{"compound": "AlGaCu2O4", "space_group": "No. 10", "method": "MACE-MPA-0+D3(BJ) (machine-learned potential)", "average volume per atom [Å^3/atom]": 10.6}
{"compound": "NaRbH2O2", "space_group": "No. 6", "system": "biaxially strained by +3% in the (001) plane", "method": "DFT-PBE", "a-axis lattice constant [Å]": 4.423, "b-axis lattice constant [Å]": 4.253, "lattice parameter c [Å]": 6.090, "crystal density [g/cm3]": 2.177, "mean nearest-neighbour distance [Å]": 1.504, "minimum first-shell distance around Rb [Å]": 2.959}
{"compound": "Ba3SrTe4", "space_group": "Pm-3m", "system": "+2% uniaxial strain along [110]", "method": "DFT-r2SCAN", "theoretical smallest direct gap [eV]": 2.000}
{"compound": "AlGa2In3P6", "space_group": "No. 156", "system": "biaxially strained by -1.2% in the (0001) plane", "method": "GFN1-xTB (tight binding)", "strain energy [meV/atom]": 3.056, "average of the two in-plane principal stresses (tension taken as positive) [GPa]": -1.687}
{"compound": "SnZn2GeO6", "space_group": "No. 146", "system": "biaxially strained by +1.6% in the (0001) plane", "method": "MACE-MPA-0 (machine-learned potential)", "average volume per atom [Å^3/atom]": 11.0}
{"compound": "AlIn2P2As", "space_group": "No. 156", "system": "biaxially strained by +1.5% in the (0001) plane", "method": "HSE06@PBE", "theoretical band gap Eg [eV]": 1.31}
{"compound": "ilmenite-type MnSnO3", "space_group": "R-3", "method": "DFT-r2SCAN", "a-axis lattice constant [Å]": 5.370, "lattice parameter c [Å]": 14.50, "crystal density [g/cm3]": 6.101, "mean nearest-neighbour distance [Å]": 2.062, "minimum first-shell distance around Mn [Å]": 2.118, "largest Mn–ligand distance in the first coordination shell [Å]": 2.327, "expt.": "a = 5.359, c = 14.505 Å (diffraction)"}
{"compound": "Al5Co3", "space_group": "No. 6", "system": "biaxially strained by +1% in the (001) plane", "method": "DFT-PBEsol", "density of states within about 0.2 eV of the Fermi energy [states/eV per atom]": 0.666, "strain energy [meV/atom]": 2.383, "average of the two in-plane principal stresses (tension taken as positive) [GPa]": 2.976}